First-principles data

r²SCAN run on Co4NaCsAs4 (space group P4/mmm) finished: volume = 19 Å³/atom
HSE06+D3 run on Mg2LaI7 (space group P21/m) finished: volume = 35 Å³/atom
r²SCAN run on SrGaSbO (space group P63mc) finished: volume = 24 Å³/atom
r²SCAN run on NaPF6 (space group R-3) finished: volume = 11 Å³/atom; vs measured: NaPF6 (Fm-3m): volume = 13.79 Å³/atom (diffraction)
r2SCAN+rVV10 run on ZnSb2 (space group P42/mnm) finished: volume = 34 Å³/atom
vdW-DF3-opt2 run on LiBiOTe (space group P3m1) finished: volume = 22 Å³/atom
r²SCAN run on NH4In2Br3 (space group P2) finished: volume = 20 Å³/atom
r2SCAN+rVV10 run on Rb3AlCl6 (space group Fm-3m) finished: volume = 30 Å³/atom
GGA-PBEsol run on ZnGa2ZrN4 (space group R3m) finished: volume = 12 Å³/atom
rev-vdW-DF2 run on Tl2GeAs2S6 (space group P-3) finished: volume = 24 Å³/atom
GGA-PBEsol run on IrRh2H2 (space group I4/mmm) finished: volume = 9 Å³/atom
r²SCAN run on Sn2YLu3C2 (space group P3m1) finished: volume = 21 Å³/atom